Computed values

| Crystal | Space group | System | expt. | Functional | Remark | Result |
|---|---|---|---|---|---|---|
| rhombohedral ScAsO3 | R3m, #160 | - | - | HSE06 | - | V/N 14.6 Å³/atom |
| monoclinic SnBi32Ca15O64 | C2/m, #12 | - | - | r2SCAN+rVV10 | - | ρ 7.37 g/cm³; energy above the convex hull of competing phases 47 meV per atom; cohesive energy Ec 4.53 eV atom⁻¹ |
| HgAlSbTe | R3m | - | - | DD-RSH-CAM with spin-orbit coupling | - | computed band-gap energy 0.86 eV |
| (2-1-13)-oriented rhombohedral Zr4O surface | R-3, #148 | - | - | r2SCAN | - | WF 3.61 eV |
| orthorhombic MoNd3O7 | P212121, #19 | - | - | HSE06 | - | ρ 6.78 g/cm³; energy above the convex hull of competing phases 18 meV per atom |
| perovskite TaKO3 | - | - | highest zone-centre phonon = 546 cm⁻¹ (single crystal, 300 K, hyper-Raman scattering) | r2SCAN | without LO-TO splitting | highest phonon wavenumber at q = 0 (without LO–TO splitting) 531 1/cm |
| LaCo2Ge2 | I4/mmm | double counting: fixed, kelvin: 600 | - | r2SCAN+DMFT at 600 K with a fixed double counting | - | relative DMFT spectral weight of the magnetic ions at the poorer gap edge (taken as 0 for no gap or a gap set by a wide band) 0.00 % |
| tetragonal ZnBaAsF | P4/nmm, #129 | - | - | r2SCANh | - | computed minimum direct energy gap 1.09 eV; ρ 5.75 g/cm³; energy above the convex hull of competing phases -28 meV per atom |
| NiZn4 | I4/m | (121) surface, no spin | - | r2SCAN | - | surface energy γ 1.05 J/m² |
| (211)-oriented cubic HgCu4Gd surface | F-43m, #216 | - | - | r2SCAN | - | surface energy γ 1.49 J/m² |
| orthorhombic AlMg2Tm3 | Cmmm, #65 | - | - | r2SCAN | 4f moments left out | magnetic moment per atom 0.00 Bohr magnetons per atom |
| (100)-oriented tetragonal YLa2Te4 surface | I-42d, #122 | slab: large | - | r2SCAN+rVV10 | - | E_ads(H) with this run's functional -0.64 eV |
| (001)-oriented orthorhombic InNdO3 surface | Pnma, #62 | - | - | r2SCAN | - | surface energy γ 1.34 J/m² |
| tetragonal ordered Cd0.75Zn0.25S | I-42m, #121 | - | - | HSE06 | - | V/N 24.0 Å³/atom |
| monoclinic Ga2O3 | - | - | band gap = 4.6 eV (β) | TASK | - | computed band-gap energy 4.08 eV |
| monoclinic Ga3Cu3Te4Se2 | C2, #5 | - | - | r2SCAN | - | V/N 25.4 Å³/atom |
| InO | I4/mmm | - | - | HSE06 | - | computed minimum direct energy gap 1.63 eV; bandgap calculated with spin–orbit coupling (SOC) 1.63 eV; ρ 5.98 g/cm³; energy above the convex hull of competing phases -7 meV per atom |
| Hf3Nb2Ga3 | P63/mcm | - | - | r2SCAN | - | formation energy from the elements -0.54 eV atom⁻¹ |
| triclinic Zr5CrBa24O36 | P-1, #2 | - | - | r2SCAN | - | formation energy from the elements -3.03 eV atom⁻¹ |
| hexagonal InV2C | P63/mmc, #194 | - | - | PBEsol | - | ρ 7.32 g/cm³; energy above the convex hull of competing phases -24 meV per atom; total density of states (TDOS) at EF 0.60 per eV per atom |
| rhombohedral Sb2TeSe2 | R3m, #160 | - | - | optB86b-vdW | - | formation energy from the elements -0.22 eV atom⁻¹ |
| antimonselite (Sb2Se3) | - | - | - | the study of doping limits (r2SCAN+rVV10, against HSE06's band edges) | - | n-type pinning energy below the CBM 0.33 eV; p-type dopability limit above the valence band edge 0.09 eV; larger of the n-type and p-type doping limits 0.33 eV |
| cubic Fe7Ti | Im-3m, #229 | - | - | r2SCAN | - | maximum atomic magnetic moment μ_max 2.71 Bohr magnetons; net magnetization 1.87 T; magnitude of the spin polarisation of the Fermi-level density of states 58 % |
| orthorhombic SnAg2BaS4 | I222, #23 | - | volume = 24.78 Å³/atom (diffraction) | r2SCAN | - | V/N 25.4 Å³/atom |
| smirnite (Bi2O5Te) | - | - | - | r2SCAN | - | rigidity modulus 28 GPa; tensile modulus 70 GPa |
| tetragonal MnPrO4 | I41/amd, #141 | - | - | r2SCAN | 4f moments left out | magnetic moment per atom 0.00 Bohr magnetons per atom |
| Cd2TiO4 | Pbam | (011) surface | - | r2SCAN | - | surface energy γ 1.07 J/m² |
| triclinic SbTeSe2 | P1, #1 | - | - | HSE06 | - | computed minimum direct energy gap 0.91 eV; bandgap calculated with spin–orbit coupling (SOC) 0.59 eV |
| monoclinic AlAgSeS | Cc, #9 | - | - | HSE06 | - | V/N 23.0 Å³/atom |
| orthorhombic La2Sb3O9H3 | Pnma, #62 | - | - | r2SCAN | - | V/N 13.8 Å³/atom |
| orthorhombic Ti2ScN | Cmmm, #65 | O interstitial defect | - | r2SCAN | - | binding energy Eb of one inserted O atom 5.61 eV; effective volume of one added oxygen atom 1.9 Å³; change in total magnetic moment of the cell on adding one O atom 0.00 Bohr magnetons |
| Pd15MoSe32 | P-1 | - | - | r2SCAN | - | B0 55 GPa |